PBEsol predicts that Si4CGe3 (Amm2, orthorhombic) (+0.8% uniaxial strain parallel to [010]) has a volume of 18.3 A^3/atom.
PET-OMAD-S (machine-learned potential) predicts that ordered In0.625Ga0.375P0.375Sb0.625 (Pm, monoclinic) (-1.2% isotropic strain within the (100) plane) has a volume of 28.3 A^3/atom.
PBEsol gives Ti2N2S (Cmc21) a volume of 17.6 A^3/atom.
LDA predicts that PbCdSeTe (R3m, rhombohedral) (-1.6% uniaxial strain parallel to [0001]) has a volume of 26.7 A^3/atom.
PET-OMAD-S (machine-learned potential) predicts that NiAs-type PtBi (P63/mmc) has a volume of 22.6 A^3/atom. Experimentally, it has a volume of 22.13 Å³/atom (diffraction).
PBEsol predicts that TaWN2 (P-6m2, hexagonal) (-1.5% isotropic strain within the (10-10) plane) has a volume of 10.2 A^3/atom.
MACE-MPA-0 (machine-learned potential) gives Ta4AlC3 (P63/mmc) a volume of 12.7 A^3/atom. In the lab, it shows a volume of 12.64 Å³/atom (293 K, diffraction).
r²SCAN+SOC gives delafossite CuGaO2 a volume of 10.9 A^3/atom. In experiments on it, the volume is 11.32 Å³/atom (diffraction).
r2SCAN gives ordered CdSe0.75Te0.25 (P3m1, trigonal) (-1.5% uniaxial strain parallel to [0001]) a volume of 30.2 A^3/atom.
CHGNet 0.3.0 (machine-learned potential) predicts that Cd4HgSe5 (P3m1) (-1.2% biaxial strain in the (0001) plane) has a volume of 29.9 A^3/atom.
SevenNet-l3i5 (machine-learned potential) predicts that Cd2Ru2O7 (Fd-3m, cubic) has a volume of 12.3 A^3/atom.
GFN1-xTB (tight binding) predicts that lonsdaleite Si has a volume of 22.0 A^3/atom. Experimentally, Si (Fd-3m) has a volume of 20.02 Å³/atom (298 K, diffraction).
PBE gives PdSn4 (Ccce, orthorhombic) (-1.5% isotropic strain within the (100) plane) a volume of 24.5 A^3/atom. When unstrained PdSn4 (Ccce) is measured, the volume is 23.55 Å³/atom (diffraction).
PET-OMat-S (machine-learned potential) gives Mn3Fe2RuAs3 (Amm2, orthorhombic) a volume of 13.6 A^3/atom.
LDA predicts that PdReS4 (P2/m, monoclinic) has a volume of 16.4 A^3/atom.
PBE predicts that ZrMoRuAu (F-43m, cubic) (2 GPa) has a volume of 17.2 A^3/atom.
MACE-MPA-0 (machine-learned potential) gives ThPdSn (F-43m) a volume of 26.3 A^3/atom.
PBEsol predicts that HfTlAlAs2 (P-4m2) has a volume of 26.0 A^3/atom.
r2SCAN gives ordered Hf0.5Ti0.5N (P-3m1, trigonal) a volume of 10.6 A^3/atom.
MACE-MPA-0 (machine-learned potential) predicts that TiSi2O6 (C222, orthorhombic) has a volume of 15.9 A^3/atom.
PET-OMat-S (machine-learned potential) predicts that Au4CuIn2Sn (Pmm2, orthorhombic) (8 GPa) has a volume of 18.7 A^3/atom.
GFN1-xTB (tight binding) gives GaAl6P7 (Cm, monoclinic) a volume of 21.6 A^3/atom.
r2SCAN predicts that HfNb3O8 (Immm) (-0.8% biaxial strain in the (001) plane) has a volume of 11.8 A^3/atom.
rSCAN gives Ti3Si5C8 (P-4, tetragonal) a volume of 11.3 A^3/atom.
PBE predicts that ZrAl2Sn (Pmm2, orthorhombic) (-2% uniaxial strain parallel to [100]) has a volume of 20.0 A^3/atom.
SevenNet-0 (machine-learned potential) gives Cu3CdNiSe4 (P-43m, cubic) a volume of 21.5 A^3/atom.
PBEsol gives PbSiS4 (I-4, tetragonal) a volume of 25.4 A^3/atom.
TPSS predicts that RbGeI3 (Pm-3m) has a volume of 41.4 A^3/atom. As measured, it has a volume of 43.07 Å³/atom (diffraction).
LDA predicts that rhombohedral KNbO3 (R3m, rhombohedral) (+1.6% isotropic strain within the (0001) plane) has a volume of 12.7 A^3/atom. Experimentally, unstrained KNbO3 (P4mm) has a volume of 12.98 Å³/atom (diffraction).
PBE+U gives SrMn2VO6 (C2/m, monoclinic) a volume of 12.4 A^3/atom.
PET-OMat-S (machine-learned potential) gives PtNiGe2 (Pmc21) (+0.5% uniaxial strain along [100]) a volume of 15.3 A^3/atom.
PBEsol predicts that ordered Si3.5Ge1.5C2 (Imm2, orthorhombic) (+1.5% isotropic strain within the (001) plane) has a volume of 14.3 A^3/atom.